Calculated properties

Re2SSe3 [P-3m1, No. 164] was studied in rVV10, where its elastic tensor component C33 equals 49.98 GPa, its elastic tensor component C44 equals 5.09 GPa and its Poisson's ratio νH in the Hill approximation equals 0.303.
Ag2PbO2 (silver plumbite) [C2/c, No. 15] (-2.4% biaxial strain in the (010) plane) was studied in r2SCAN meta-GGA, where its E(ε) − E(0) equals 6.079 meV/atom and its average in-plane normal stress (+ tensile, − compressive) equals -2.318 GPa.
Within r2SCAN meta-GGA, Al2AsSb [R3m] (+1% uniaxial strain along [11-20]) (remark: without LO-TO splitting) is found to have a maximum zone-center phonon frequency (no LO-TO splitting) of 360 cm^-1.
MgTi2Ir3 [P4/mmm] was studied in DFT (PBEsol), where its calculated band gap equals 0.00 eV.
Cd3ZnSTe3 [R3m, No. 160] (-1.5% biaxial strain in the (11-20) plane) was studied in Stillinger-Weber (force field), where its minimum optical phonon frequency ω_min at the Γ point (imaginary modes negative) equals 38.49 cm^-1.
Zr2TiS3H3Cl3 [Cm, No. 8] was studied in HSE06+D3(BJ), where its formation energy per atom equals -1.47 eV/atom.
Within MACE-MPA-0 (machine-learned potential), Nb2S5 [C2/m, No. 12] (remark: doubtful: it relaxed to a cell whose proportions differ from the given one's by over 8%) is found to have a bulk elastic modulus of 26 GPa.
NaRuF6 [R-3] (-0.5% biaxial strain in the (0001) plane) was studied in DFT-LDA, where its maximum spin magnetic moment on a single atom equals 2.030 μ_B.
Cu2As [Fm-3m, No. 225] was studied in AM05, where its V/N equals 14.8 Å³ per atom. Experimentally, Cu2As (P4/nmm) has a volume of 14.21 Å³/atom (diffraction).
Au4Al3 [I4/mmm, No. 139] was studied in optB88-vdW, where its electronic DOS in a window of about ±0.2 eV centered on the Fermi energy equals 0.220 states/eV per atom.
Within r2SCAN meta-GGA, Ga2S2Se [Cc, No. 9] (-3% biaxial strain in the (001) plane, other dimensions held) (remark: without LO-TO splitting) is found to have a maximum zone-center phonon frequency (no LO-TO splitting) of 406 cm^-1.
Within DFT (PBEsol), CaRuPdIn [F-43m] is found to have a calculated band gap of 0.00 eV.